According to r2SCAN, a (1 0 0)-oriented surface of MnCoP (manganese cobalt phosphide) in Pnma, #62 has a surface energy of 2.0 J m-2. At the r2SCAN level, MnFe₃Al intermetallic in P2₁/c, #14 shows a K_0 of 123 GPa. According to r2SCANh, Zr3GeO7 in P-1 has a magnetic moment of 0.0 μ_B/atom. According to r2SCAN, a (1 1 0)-oriented pyrochlore Lu₂Ge₂O₇ surface in Fd3̄m, #227 (remark: may be polar) has a surface energy of 1.8 J m-2. According to PBEsol, Sc2MgC in P3m1 has a volume of 19 A^3/atom. According to r2SCAN, Ba₂GaTaO₆ (barium gallium tantalum oxide) in P3̄m1, #164 has a magnetic moment of 0.0 μ_B/atom. At the a Pourbaix diagram (r2SCAN+U, with tabulated energies of ions and oxides) level, Sm₂AlCrO₆ (samarium aluminum chromium oxide) in P2₁/c, #14 (pH: 7) shows a thermodynamic driving force for aqueous decomposition at pH 7 and a potential of 0 V of 0.06 eV atom⁻¹, a fraction of non-O, non-H atoms dissolved or released as gas at pH 7 and 0 V of 50 % and a PBR based on oxygen-containing solid products (pH 7, 0 V) of 0.7. At the r2SCAN level, As6 O1 S2 Sn9 in P31m, #157 shows a magnetic moment of 0.0 μ_B/atom.